Formula & Symmetry & Case & Functional & Remark & Result & measured \\
\hline
PtZnSi & F-43m & on the lattice of PtCdSi & optB88-vdW & - & density of states within about 0.2 eV of the Fermi level 0.489 states/eV per atom; mean Fermi velocity 8.251 10⁵ m/s & - \\
trigonal SnReSe$_4$ & P$\bar{3}$m1, No. 164 & at 2 GPa & rev-vdW-DF2 & - & lattice constant a 3.672 Å; lattice constant c 11.40 Å; density 7.743 g/cm³; mean distance to the nearest neighbour 2.621 Å; shortest distance from Sn to its first shell of neighbours 2.690 Å; longest distance from Sn to its first shell of neighbours 2.690 Å & - \\
rhombohedral perovskite BiAlO$_3$ & - & - & PET-OMat-S (machine-learned potential) & - & volume 11.4 Å³/atom & - \\
CdNi$_2$Cl$_6$ & - & ultrathin sheet & vdW-DF2 & - & formation energy -1.05 eV/atom & - \\
trigonal ordered GaP$_{0.5}$As$_{0.5}$ & P3m1, No. 156 & on the lattice of Al2PAs & GW (G0W0 from PBE) & - & computed smallest direct gap 1.488 eV & GaP0.5As0.5 (alloy, F-43m): smallest direct gap 2.04 eV (polycrystal, 1e+17 carriers per cm³, 300 K, electroreflectance) \\
matlockite-type BaFBr & - & - & GGA-PBEsol & without LO-TO splitting & highest zone-center phonon 263 cm-1 & - \\
LaHg2 & P6/mmm & - & rVV10 & - & density of states within about 0.2 eV of the Fermi level 0.775 states/eV per atom & - \\
α-SnS & - & - & r2SCAN+rVV10 & - & shear modulus (Hill average) 21.32 GPa; Young's modulus (Hill average) 52.29 GPa; Poisson's ratio (Hill average) 0.226 & shear modulus 14.5 GPa (ultrasonic pulse echo), Young's modulus 39.6 GPa (ultrasonic pulse echo), Poisson's ratio 0.251 (polycrystal, 97% dense, ultrasonic longitudinal and transverse speeds) \\